Simulation summary

According to hybrid DFT (HSE06), Ga3Al3P4Sb2 in P3m1 (on the lattice of Ga3Al3P4As2) has a computed band-gap energy of 0.75 eV. According to GW (G0W0@PBEsol), C14H8S2 in P2_1/c, no. 14 (pressure: 8 GPa) has a computed band-gap energy of 2.97 eV. According to PBEsol0, ordered Cs0.5K0.5Te0.5Se0.5 in P3m1, no. 156 (uniaxial strain ε = +1.2% along [11-20]) has a computed band-gap energy of 2.09 eV. According to hybrid DFT (HSE06), Mo3VSe8 in Pmm2 has a computed band-gap energy of 0.00 eV. At the DFT (r2SCAN) level, MoRu3Ni2 in Amm2, no. 38 (uniaxial strain ε = -2% along [100]) shows a computed band-gap energy of 0.00 eV. According to DFT (PBEsol), lutetium bismuthide in Pm-3m, no. 221 has a computed band-gap energy of 0.00 eV. As measured, LuBi (Fm-3m) has a band gap of 0 eV (metallic, no gap). At the hybrid DFT (HSE06) level, HfZrSnSe6 in P312 shows a computed band-gap energy of 0.55 eV. According to hybrid DFT (HSE06), ordered Mg0.25Zn0.75S0.25Te0.75 in Amm2, no. 38 (uniaxial strain ε = +2% along [100]) has a computed band-gap energy of 1.40 eV.